Simulation summary

We ran r2SCAN on CSbSc₂ in No. 194 and found that its shear modulus G is 62 GPa and its Young's modulus (Y) is 157 GPa.

We ran r2SCAN on AgZn2InPo4 in I-42m and found that its cell volume per atom is 34 Å³/atom.

When ZnAl2GeN4 in Pmn21 is calculated with HSE06, the computed E_g is 4.4 eV.

We ran r2SCAN+rVV10 on anorpiment (diarsenic trisulfide) in No. 2 and found that its magnetization M is 0.0 μB per atom.

We ran r2SCAN+rVV10 on Sr₂Au₃Hg intermetallic in No. 8 and found that its ΔE_f is -0.7 eV atom⁻¹.

We ran the study of doping limits (r2SCAN, against HSE06's band edges) on scheelite-type calcium molybdenum oxide in No. 88 and found that its E_CBM − E_pin for n-type doping is -0.37 eV and its lowest Fermi level attainable by p-type doping, referenced to the VBM is 1.25 eV.

When antimony(III) phosphate in No. 11 (scheme: MBD-FI, parts: layers) is calculated with HSE06+TS (on r2SCAN+rVV10's structures), the interlayer binding energy at the HSE06+TS level is 27.1 meV/Å^2.

When K2SrSnSe4 in I-42m is calculated with HSE06+D3, the cell volume per atom is 28 Å³/atom.

When Zn4Cr3Ti(P2O7)4 in P1 is calculated with r2SCAN+U (remark: the magnetic order is undecided), the magnetization M is 0.3 μB per atom.

When the (105) surface plane of Zr₂Ag intermetallic in No. 139 is calculated with r2SCAN, the WF is 3.8 eV.

When mercury cadmium chromium oxide (Hg₁₂Cd₁₁CrO₂₄) in No. 12 is calculated with r2SCANh, the cell volume per atom is 16 Å³/atom.

When Sr7Mn4FeSb4O24 in P1 is calculated with HSE06, the computed E_g is 1.8 eV.

We ran optB88-vdW on CoTaTe2 in P21/c and found that its magnetization M is 0.0 μB per atom.

When La_Zr in o-trizirconium tetranitride is calculated with r2SCAN, against HSE06's band edges, the depth of the donor charge transition level from the CBM is 1.97 eV, the acceptor CTL w.r.t. VBM is 0.01 eV and the deepest defect transition level, from the nearer of the VBM and CBM is 0.01 eV.

When osmium platinum silicide (OsPt₃Si₄) in No. 6 is calculated with r2SCAN, the mass density is 12.45 g/cm3, the formation energy with respect to competing phases is -8 meV per atom, the cohesive energy is 6.11 eV atom⁻¹ and the density of states at the Fermi energy is 0.17 per eV per atom.

When CsCuSe4 in P212121 is calculated with r2SCAN+rVV10, the shear modulus G is 12 GPa and the Young's modulus (Y) is 30 GPa.

When potassium thioarsenite in No. 198 is calculated with HSE06, the computed E_g is 3.6 eV.

We ran HSE06 on calcium thorium nitride (CaThN₂) in No. 166 and found that its electron Fermi-surface complexity factor calculated with the HSE06 hybrid functional is 4, its minimum eigenvalue of the electron effective mass tensor at the HSE06 level is 0.40 m₀, its m_e* (HSE06, heaviest direction) is 0.48 m₀, its assured electron complexity factor (HSE06) is 4, its assured HSE06 electron DOS effective mass is 1.13 m₀ and its smallest vertical energy difference, up to 5 eV, between the electron band and the next band near the conduction band edge in HSE06 is 3.01 eV.

When TiCu₃Zn intermetallic in No. 62 is calculated with r2SCAN, the shear modulus G is 58 GPa and the Young's modulus (Y) is 154 GPa.

We ran r2SCAN+rVV10 on silver zinc indium telluride (AgZnInTe₃) in No. 20 (spin polarization neglected) and found that its mass density is 5.88 g/cm3 and its cohesive energy is 2.89 eV atom⁻¹.

When MgCdSn2P4 in I-4 is calculated with r2SCAN, the computed E_g is 1.3 eV.

When Nᵢ in manganese carbide (Mn₃C₂) in No. 167 is calculated with r2SCAN (remark: with one C atom pushed out of its site), the partial atomic volume of a single added N atom is 0.6 Å3.

We ran r2SCAN on monoclinic gallium sesquisulfide and found that its ΔE_f is -0.8 eV atom⁻¹. Experimentally, it has a formation enthalpy of -516 kJ/mol (298 K, thermochemical tables).

When the (112̄0) surface plane of titanium selenide (Ti₃Se₄) in No. 176 (slab: large) is calculated with the study of adsorption in BEEF-vdW (on RPBE's structures), the BEEF-vdW ensemble spread of the H* binding energy is 0.12 eV.

We ran r2SCAN+rVV10 on Al₂MgN₄Si in No. 121 and found that its mass density is 3.22 g/cm3, its formation energy with respect to competing phases is 42 meV per atom and its cohesive energy is 5.67 eV atom⁻¹.

We ran r2SCAN on copper tin sulfide (Cu₅Sn₂S₇) in No. 5 and found that its mass density is 4.74 g/cm3, its formation energy with respect to competing phases is 2 meV per atom, its cohesive energy is 3.76 eV atom⁻¹ and its density of states at the Fermi energy is 0.37 per eV per atom.

We ran HSE06 on O₁₁Pr₂Te₄ in No. 15 (remark: 4f moments left out) and found that its magnetization M is 0.0 μB per atom.

When β-gallium oxide hydroxide in No. 31 is calculated with HSE06, the computed smallest direct gap is 5.21 eV and the computed SOC-corrected band gap is 5.21 eV. Experimentally, GaO(OH) (Pnma) has a band gap of 4.9 eV (nanostructure, UV-vis absorption) and a band gap of 5.27 eV (film).

When palladium indium selenide (Pd₅InSe₂) in No. 139 is calculated with r2SCAN, the magnetization M is 0.0 μB per atom.

We ran r2SCAN0 on bismuth magnesium scandium oxide (BiMg₈Sc₁₅O₃₂) in No. 166 and found that its ΔE_f is -3.5 eV atom⁻¹.

When the (111) surface plane of Ti₂ZnGa intermetallic in No. 123 is calculated with r2SCAN, the WF is 4.3 eV.

We ran HSE06 on CsZnAlF6 in Pnma and found that its computed smallest direct gap is 7.62 eV.